Formula & Space group & Case & Theory & Volume [Å³ per atom] & measured \\
\hline
Ag3Cd2BiO6 & C2/m & - & MACE-MPA-0 (machine-learned potential) & 16.6 & - \\
C8H18N4O6 & P21/c & at 2 GPa & r²SCAN+rVV10 & 7.3 & C8H18N4O6 (P21/c) at ambient pressure: volume = 8.67 Å³/atom (100 K, diffraction) \\
Zn5HgTe6 & P1 & - & r2SCAN & 26.8 & - \\
cubic potassium manganese chloride & - & (111) biaxial strain, ε = -2% & MACE-MPA-0 (machine-learned potential) & 25.1 & - \\